Computed values

crystal & symmetry & method & atomic volume [A^3/atom] & measured \\
\hline
Ni$_{4}$Al$_{3}$Si & R3 & r2SCAN & 11.8 & - \\
inverse spinel magnesium orthotitanate & Imma & r2SCAN & 10.7 & - \\
ordered Ni$_{4}$Zn$_{3}$Sn$_{0.5}$Ge$_{0.5}$ & C2/m & r2SCAN & 12.1 & - \\
Zn3InAl5Se12 & C2 & r2SCAN+rVV10 & 24.2 & - \\
NaAgF$_{4}$ & I4/mcm & r2SCAN+rVV10 & 12.8 & volume = 13.50 Å³/atom (diffraction) \\
Ca$_{9}$ReO$_{9}$ & P4/nmm & PBEsol & 13.5 & - \\
Mo$_{32}$O$_{47}$ & C2 & r2SCAN+U & 12.1 & - \\
Ca$_{4}$UON$_{4}$ & I4/m & r2SCAN & 14.7 & - \\
Ti3VO6 & Pc & r2SCAN & 10.3 & - \\
Sr$_{5}$Pt$_{2}$Cu$_{2}$Sb$_{4}$Cl$_{2}$ & R$\bar{3}$m & r2SCAN+rVV10 & 26.6 & - \\
Li4CdZnIn4Se4S6 & C2 & r2SCAN+rVV10 & 23.6 & - \\
Ba$_{2}$S & P$\bar{3}$m1 & r2SCAN & 46.3 & - \\
NdBe$_{2}$BN$_{3}$H & Ama2 & r2SCAN & 9.7 & - \\
Ag2NiSiSe4 & P1 & r2SCAN+rVV10 & 23.0 & - \\
Al$_3$BiTe$_6$ & P-31m, No. 162 & r2SCAN+rVV10 & 33.2 & - \\
Ni$_{2}$Pt$_{3}$ & P$\bar{1}$ & r2SCAN & 13.8 & - \\
Sc$_{17}$InTe$_{9}$S$_{18}$ & Imm2 & HSEsol & 24.5 & - \\
HoNi4Tl & F-43m, cubic & r2SCAN & 14.3 & - \\
PbGd$_{8}$O$_{13}$ & C2/m & r2SCAN & 14.8 & - \\
LiIn$_{2}$GaAs$_{2}$Te$_{2}$ & P$\bar{4}$m2 & r2SCAN+rVV10 & 28.6 & - \\
Cd$_{2}$AlTaO$_{6}$ & P2$_{1}$/c & r2SCAN & 10.9 & - \\
Ca$_{2}$Pd$_{2}$Ga & Immm & r2SCAN & 21.5 & - \\
Co2C & Pnnm & r2SCAN & 9.0 & volume = 9.38 Å³/atom (diffraction) \\
Ag$_{31}$Cu(SO$_{4}$)$_{8}$Te$_{8}$ & P1 & r2SCANh & 16.6 & - \\